Computed values

Within r²SCAN, AlSnZr in P4/nmm, No. 129 is found to have a volume of 21 Å^3/atom. Within r²SCAN, Pt3U in Pm-3m, No. 221 is found to have a volume of 18 Å^3/atom. As measured, Pt3U (P63/mmc) has a volume of 17.62 Å³/atom (diffraction). Within r²SCAN, LaRhZn in Pnma is found to have a volume of 21 Å^3/atom. Nb6Sn6Y in P6/mmm, No. 191 was studied in r²SCAN, where its volume equals 21 Å^3/atom. Experimentally, it has a volume of 20.92 Å³/atom (293 K, diffraction).